Calculated properties

compound & space group & system & functional & remark & result & experimental value \\
\hline
BeZn5S4Te2 & P3m1 & - & DFT-PBEsol & - & softest optical mode frequency at q = 0 (negative if unstable) 34.68 1/cm; lattice thermal conductivity (κ$_{xx}$ + κ$_{yy}$ + κ$_{zz}$)/3 at room temperature 14.60 W/m·K; in-plane (⊥ c) lattice thermal conductivity at room temperature 17.20 W/m·K; average lattice thermal conductivity of the isotopically pure crystal at room temperature 15.48 W/m·K & - \\
Y$_3$ZrSn$_2$ & P$\bar{4}$m2 & - & DFT-r2SCAN & - & near-Fermi-level density of states (DOS, window half-width ≈ 0.2 eV) 0.772 states/eV per atom & - \\
NiCu$_2$ & P$\bar{3}$m1 & - & DFT-r2SCAN & - & in-plane ρλ product 6.356 10⁻¹⁶ Ω m²; ρλ along the c-axis 9.653 10⁻¹⁶ Ω m² & - \\
Sr$_2$TeH$_2$ & I4/mmm & - & AFQMC & - & cohesion energy 3.272 eV per atom & - \\
ordered Mg$_{0.2}$Hg$_{0.4}$Zn$_{0.4}$Se & Imm2 & - & DFT-PBEsol & - & formation energy per atom -0.57 eV per atom & - \\
OsAu$_5$ & Cmmm & - & r²SCAN+rVV10 & - & near-Fermi-level density of states (DOS, window half-width ≈ 0.2 eV) 0.679 states/eV per atom & - \\
CrCu$_3$As$_2$ & P$\bar{4}$m2 & - & DFT-r2SCAN & without LO-TO splitting & maximum zone-center phonon frequency (no LO-TO splitting) 277 1/cm & - \\
Li$_2$TlRhO$_4$ & P2/m & - & DFT-PBEsol & - & transverse sound velocity v$_t$ of the polycrystalline aggregate 2.167 km/s; Debye temperature Θ$_D$ from the average sound velocity 328.4 K & - \\
Zn3CdSn8 & Pm-3m & - & MACE-MPA-0 (machine-learned potential) & - & average volume per atom 26.7 Å^3/atom & - \\
Sr$_2$LuAgF$_8$ & I4/mmm & - & DFT-PBEsol & - & C$_{33}$ 143.5 GPa; C$_{44}$ 26.87 GPa; Hill-averaged Poisson ratio 0.336; aggregate compressional wave velocity V$_P$ 4.558 km/s; transverse sound velocity v$_t$ of the polycrystalline aggregate 2.264 km/s; Debye temperature Θ$_D$ from the average sound velocity 308.1 K & - \\
In3GaAs4 & P3m1 & - & DFT-HSE06 & - & calculated smallest direct gap 0.347 eV & In0.75Ga0.25As (alloy, F-43m): band gap 0.57 eV (12 K, band-to-band photoluminescence peak) \\
Cs3AgO & P63/mmc & - & DFT-PBEsol & - & bulk modulus K 8 GPa & - \\
CdHgSe2 & P3m1 & 2 + 2 superlattice & DFT-PBEsol & doubtful & lattice thermal conductivity (κ$_{xx}$ + κ$_{yy}$ + κ$_{zz}$)/3 at room temperature 1.451 W/m·K; average lattice thermal conductivity of the isotopically pure crystal at room temperature 1.463 W/m·K & - \\
Na2AgAuF4 & Pm & - & DFT-PBEsol & - & near-Fermi-level density of states (DOS, window half-width ≈ 0.4 eV) 0.248 states/eV per atom; highest zone-center phonon frequency of the computed cell 365.2 1/cm & - \\
ordered Si$_{0.25}$Ge$_{0.75}$ & R3m & -3% (0001) biaxial strain & DFT-r2SCAN & - & calculated smallest direct gap 1.134 eV & - \\
CoB & Cmcm & +3.38% shear, axes [010] and [100] & MACE-MPA-0 (machine-learned potential) & - & energy relative to the unstrained structure 4.477 meV per atom; shear stress 5.388 GPa & - \\
ZnCdInPN$_4$ & Pc & - & DFT-PBEsol & - & arithmetic mean of the Voigt and Reuss shear moduli 71.61 GPa; modulus of elasticity (Hill average) 187.5 GPa; highest zone-center phonon frequency of the computed cell 883.6 1/cm; ΔE$_{mix}$ vs. Pmn21 Zn$_2$InPN$_4$ and Pmn21 Cd$_2$InPN$_4$ 7.691 meV per atom; Hill-averaged Poisson ratio 0.309; aggregate compressional wave velocity V$_P$ 6.362 km/s & - \\
CaRu$_2$O$_6$ & P$\bar{3}$1m & - & DFT-r2SCAN & - & softest optical mode frequency at q = 0 (negative if unstable) 148.3 1/cm & - \\
NaAg$_2$Cl$_3$ & Immm & - & GAM & - & directional harmonic mean hole mass ⟨1/m$_h$*⟩⁻¹ 1.581 m₀ & - \\
Sc$_2$SiTe & R$\bar{3}$m & +1% (10$\bar{1}$0) biaxial strain & DFT-r2SCAN & - & calculated VBM–CBM gap 0.00 eV & - \\
Li$_2$HfI$_6$ & R$\bar{3}$ & - & HSE06+D3 & - & softest optical mode frequency at q = 0 (negative if unstable) 46.67 1/cm & - \\
Li3SeF & Pm-3m & - & RPA@r²SCAN & - & formation energy per atom -2.08 eV per atom & - \\
InAl$_2$N$_3$ & I$\bar{4}$m2 & -1.5% uniaxial strain parallel to [110] & DFT-PBEsol & - & softest optical mode frequency at q = 0 (negative if unstable) 154.5 1/cm; lattice thermal conductivity (κ$_{xx}$ + κ$_{yy}$ + κ$_{zz}$)/3 at room temperature 90.63 W/m·K; in-plane (⊥ c) lattice thermal conductivity at room temperature 111.3 W/m·K; average lattice thermal conductivity of the isotopically pure crystal at room temperature 91.22 W/m·K & - \\
Pt$_2$Zn$_5$Au & I4/mmm & - & PET-OMAD-S (machine-learned potential) & - & formation energy per atom -0.36 eV per atom & - \\